According to r²SCAN, HfTiO4 [R-3m] (remark: doubtful: it includes the strain energy of another functional's geometry) has an energy of formation of -3.43 eV per atom. In the lab, HfTiO4 (orthorhombic alpha-PbO2 type, disordered, Pbcn) shows a formation enthalpy of -2034 kJ/mol (powder, 298 K, oxide-melt solution calorimetry with tabulated oxide enthalpies).

According to GGA-PBEsol, Cs2LiAlI6 [#123] has an energy of formation of -1.25 eV per atom.

According to GGA-PBEsol, In4Al2Sb2PN3 [#6] has an energy of formation of -0.19 eV per atom.

At the PBE+D3(BJ) level, KPb2PCl2 [P-6m2] shows an energy of formation of -1.08 eV per atom.

At the PET-MAD-S 1.6 (machine-learned potential) level, TaNb2C3 [#8] shows an energy of formation of -0.34 eV per atom.

At the GGA-PBEsol level, L12 TiPd3 [#221] shows an energy of formation of -0.67 eV per atom. In experiments on TiPd3 (P63/mmc), the formation enthalpy is -260 kJ/mol (powder, direct synthesis calorimetry).

At the PET-OMat-S (machine-learned potential) level, CuCoSe2 [P3m1] (remark: not the ground state) shows an energy of formation of -0.10 eV per atom.

According to PET-OMAD-S (machine-learned potential), In8PAs6Sb [#25] has an energy of formation of -0.17 eV per atom.

According to LAK, Zr2TiVSi4 [Pmm2] (remark: doubtful: it includes the strain energy of another functional's geometry) has an energy of formation of -0.44 eV per atom.

At the GGA-PBEsol level, 18H-SiC shows an energy of formation of -0.27 eV per atom. Experiment gives SiC (3C, F-43m) a formation enthalpy of -62.7 kJ/mol (298 K).

At the GGA-PBEsol level, Y2In3BAs6 [Cm] (remark: doubtful: it includes the strain energy of another functional's geometry) shows an energy of formation of -0.28 eV per atom.

At the GGA-PBE level, KSrTiBiO6 [#216] shows an energy of formation of -2.06 eV per atom.

At the PET-OMat-S (machine-learned potential) level, Pd4GeSi3 [#146] shows an energy of formation of -0.36 eV per atom.

At the GGA-PBE level, In4PAs2Sb [#25] shows an energy of formation of -0.19 eV per atom.

At the DFT-LDA level, GaAl [#166] (remark: doubtful: it includes the strain energy of another functional's geometry) shows an energy of formation of 0.03 eV per atom.

At the PET-OMat-S (machine-learned potential) level, CdIn4As4S [#160] shows an energy of formation of -0.31 eV per atom.